First-principles data

| Compound | Space group | Functional | Result | experimental value |
|---|---|---|---|---|
| CaLu2O4 | Fd-3m | PBEsol, quasi-harmonic to first order | orientationally averaged linear TEC α at T = 300 K (GGA-PBEsol) 6.7 ×10⁻⁶ K⁻¹; DFT-PBEsol average linear TEC in the range 300–1000 K 7.9 ×10⁻⁶ K⁻¹; average Grüneisen parameter at 300 K (PBEsol) 1.09 | - |
| tantalum niobium nitride (Ta2NbN3) | P-62m, No. 189 | PBEsol, quasi-harmonic to first order | orientationally averaged linear TEC α at T = 300 K (GGA-PBEsol) 4.2 ×10⁻⁶ K⁻¹; DFT-PBEsol average linear TEC in the range 300–1000 K 5.3 ×10⁻⁶ K⁻¹; average Grüneisen parameter at 300 K (PBEsol) 1.53 | - |
| Lu3TaO4N2 | P1, No. 1 | PBEsol, quasi-harmonic to first order | orientationally averaged linear TEC α at T = 300 K (GGA-PBEsol) 6.5 ×10⁻⁶ K⁻¹; DFT-PBEsol average linear TEC in the range 300–1000 K 7.5 ×10⁻⁶ K⁻¹; average Grüneisen parameter at 300 K (PBEsol) 1.31; isochoric thermal pressure coefficient at 300 K calculated with the PBEsol functional 3.20 MPa/K | - |
| lithium gallium oxide (LiGaO2) | I-42d, No. 122 | PBEsol, quasi-harmonic to first order | orientationally averaged linear TEC α at T = 300 K (GGA-PBEsol) 9.7 ×10⁻⁶ K⁻¹; DFT-PBEsol average linear TEC in the range 300–1000 K 12.6 ×10⁻⁶ K⁻¹; average Grüneisen parameter at 300 K (PBEsol) 0.90; isochoric thermal pressure coefficient at 300 K calculated with the PBEsol functional 2.52 MPa/K | LiGaO2 (Pna21): linear thermal expansion coefficient 13.6 10⁻⁶/K (along c, 293 to 1423 K, high-temperature X-ray powder diffraction) |
| calcium zinc germanide (Ca3Zn5Ge) | Imm2, No. 44 | PBEsol, quasi-harmonic to first order | orientationally averaged linear TEC α at T = 300 K (GGA-PBEsol) 20.7 ×10⁻⁶ K⁻¹; average Grüneisen parameter at 300 K (PBEsol) 1.62 | - |